First-principles data

| Formula | Space group | Case | measured | Functional | Remark | Result |
|---|---|---|---|---|---|---|
| Na2ClBr | R-3m | (11-20) surface, 15.9 Å film | - | LDA | - | conduction band minimum below the vacuum level 2.31 eV |
| Al3V3C4O4 | Pm, monoclinic | neutral Vac_C (site 2 of 4), supercell of 28 atoms | - | r2SCAN | doubtful: the average over energy may be far from the value at the Fermi level itself, and can even change the other way | density of states within about 0.4 eV of the Fermi energy 0.219 states/eV per atom |
| Pb3ZrTi2O9 | Pm, monoclinic | Bi_Pb (4-fold site), on 1 of 6 sublattice sites | - | PBEsol | - | lattice parameter a 5.777 Å; b lattice parameter 3.986 Å; lattice constant c 8.946 Å; mean dopant–neighbour distance over the 4 closest atoms 2.314 Å; change in cell volume per atom 0.216 % |
| VOCl | - | neutral Vac_V in a sheet, supercell of 24 atoms | - | PBEsol | - | distance between the outermost atomic planes 4.995 Å; average outward relaxation of the first-neighbor shell around the defect 0.169 Å; greatest distance moved by any host atom 0.220 Å |
| Al4PAs2Sb | P3m1, trigonal | (11-20) slab, 10.2 Å thin film | - | vdW-DF-cx | doubtful: it includes the strain energy of another functional's geometry | surface energy σ 0.76 J/m^2 |
| SnCSi6 | R3m, rhombohedral | (11-20) slab, 3.8 Å thin film | - | PBE | - | theoretical Eg 0.18 eV |
| MoWTe4 | C2/m | sheet, 1 layer | - | rVV10 | - | energy of cleavage 0.46 J/m^2 |
| Pb4SnTe2S3 | C2/m, monoclinic | - | - | PBEsol | doubtful: the gap is so narrow that the bands may be inverted | conduction-band effective mass 0.11 m0 |
| CdCO3 | Pnma, orthorhombic | - | - | mBJ | doubtful | directionally averaged hole effective mass (harmonic mean) 2.916 m0 |
| cubic ZnSe | - | (1 1 0) slab, 12.2 Å thin film | electron affinity = 4.12 eV ((110) face, photoemission ionisation energy minus band gap) | HSE06 | - | conduction band minimum below the vacuum level 3.66 eV |
| Bi2Te3 | R-3m, rhombohedral | freestanding sheet, layer number N = 1 | - | PBE+D3(BJ) | - | energy of cleavage 0.45 J/m^2 |
| Ga2AlP3 | I-4m2, tetragonal | (1 0 0) slab, 5.8 Å thin film | - | HSE06@PBE | - | theoretical Eg 1.08 eV |